Simulation summary

Ti2RuAl (P3m1) by PET-MAD-S 1.6 (machine-learned potential) -> bulk modulus B 125 GPa
zinc blende aluminum arsenide, -0.8% biaxial strain in the (111) plane by DFT-r2SCAN -> V/N 23 Å³ per atom [experiment: unstrained AlAs (F-43m): volume 22.67 Å³/atom (diffraction)]
Ga2AlSb3 (I-4m2) by DFT-PBEsol -> Debye characteristic temperature from elastic data 263.2 K
WVC2 (R3m) by LAK -> electronic density of states near the Fermi level (within about 0.2 eV) 0.564 states/eV per atom, ⟨v_F⟩ 4.126 10⁵ m/s